Experiment gives In2O3 (R-3c) a volume of 12.61 Å³/atom (diffraction). At the LDA level, corundum-type In2O3 (space group R-3c) shows a volume of 13 Å³/atom. At the PBEsol level, ordered Ge$_{0.25}$Si$_{0.75}$O$_2$ (space group Fmm2) shows a volume of 19 Å³/atom. At the PET-MAD-S 1.6 (machine-learned potential) level, Hf6AlSiC4 (space group P-6m2) shows a volume of 15 Å³/atom. Experiment gives unstrained AuSn2 (Pbca) a volume of 23.72 Å³/atom (diffraction). At the PBE level, epsilon-AuSn$_2$ (+0.75% (001) biaxial strain) shows a volume of 26 Å³/atom. According to EAM (force field), CoPd2Ni (space group P4/mmm) (+3% biaxial strain in the (110) plane) has a volume of 14 Å³/atom. When unstrained Si (Ia-3) is measured, the volume is 18.26 Å³/atom (diffraction). At the SCC-DFTB (tight binding) level, Si-III (+1.5% (001) biaxial strain) shows a volume of 19 Å³/atom. According to WC, half-Heusler BiCoZr has a volume of 19 Å³/atom. At the PW91 level, the strontium aluminum silicide SrAl$_2$Si$_2$ (space group P$\bar{3}$m1) (P = 3 GPa) shows a volume of 22 Å³/atom. In the lab, unstrained OZn (P63mc) shows a volume of 11.90 Å³/atom (293 K, diffraction). According to rigid-ion Morse (force field), wurtzite OZn (-3% (11$\bar{2}$0) biaxial strain) has a volume of 11 Å³/atom. At the PBEsol level, the Ag-Cu-Ni-Sn compound AgCuNiSn (space group F$\bar{4}$3m) shows a volume of 15 Å³/atom. At the PBE level, ordered AlAs$_{0.75}$Sb$_{0.25}$ (space group Pmm2) (-1.6% (100) biaxial strain) shows a volume of 25 Å³/atom. Experiment gives GaAs (F-43m) a volume of 22.59 Å³/atom (diffraction). According to PBEsol, zinc-blende GaAs (space group F-43m) has a volume of 23 Å³/atom. At the PBE+D3(BJ) level, Janus SnSSe (space group P3m1) (+1.5% biaxial strain in the (0001) plane) shows a volume of 24 Å³/atom. In experiments on MoN (P63mc), the volume is 10.01 Å³/atom (diffraction). According to PET-MAD-S 1.6 (machine-learned potential), B1-MoN (space group Fm-3m) has a volume of 10 Å³/atom. According to LDA, the Sc-Mo-Mn-Co compound ScMoMnCo (space group P4mm) (remark: doubtful) has a volume of 13 Å³/atom. According to PET-MAD-S 1.6+D3(BJ) (machine-learned potential), Ga3AlSb4 (space group Pmm2) (-0.75% uniaxial strain along [010]) has a volume of 28 Å³/atom. At the PBE level, trigonal In₂AlBi₃ (space group P3m1) shows a volume of 38 Å³/atom. At the PET-OMAD-S (machine-learned potential) level, ordered Sn$_{0.5}$Ge$_{0.25}$Si$_{0.25}$ (space group R3m) (P = 1.5 GPa) shows a volume of 27 Å³/atom. At the SevenNet-0 (machine-learned potential) level, the gadolinium indium carbide Gd$_3$InC (space group Pm$\bar{3}$m) shows a volume of 25 Å³/atom. At the LAK level, ordered Ba$_{0.5}$Sr$_{0.5}$ZrO$_3$ (space group P4/mmm) shows a volume of 15 Å³/atom. At the MACE-MPA-0 (machine-learned potential) level, the copper zinc tin oxide CuZnSn$_2$O$_6$ (space group R3) shows a volume of 12 Å³/atom. According to PET-OMat-S (machine-learned potential), ordered PtNiGe$_{0.5}$Si$_{1.5}$ (space group P4mm) (+1% (001) biaxial strain) has a volume of 14 Å³/atom. At the SevenNet-0 (machine-learned potential) level, PtPdGeSi (space group Pmn21) (+1% uniaxial strain along [001]) shows a volume of 16 Å³/atom. According to PET-OMat-S (machine-learned potential), the Ni-Mn-Fe compound Ni$_2$MnFe (space group P4/mmm) has a volume of 12 Å³/atom.